When ScGe2TaO6 (space group Fm-3m) is calculated with TPSS, the calculated bandgap is 1.63 eV.

We ran RPBE on BaCaFe$_{2}$O$_{6}$ (space group #123) (spins ferromagnetic) and found that its maximum spin magnetic moment on a single atom is 2.946 Bohr magnetons.

When wurtzite LiI (-1.2% biaxial strain in the (0001) plane) is calculated with GW (G₀W₀@PBE), the calculated bandgap is 6.46 eV. As measured, LiI (P63mc) has an optical gap of 6.12 eV (film, exciton spectrum).

When HfSnGe$_{2}$O$_{8}$ (space group #35) is calculated with GGA-PBEsol, the effective mass of electrons is 0.27 m_0.